DFT results

Experimentally, Pb (Fm-3m) has an electron–phonon coupling constant of 1.55 (inversion of superconducting tunnelling spectra). Pb (No. 225) (mu star: 0.09) was studied in linear response in PBEsol, where its EPC constant λ equals 1.05.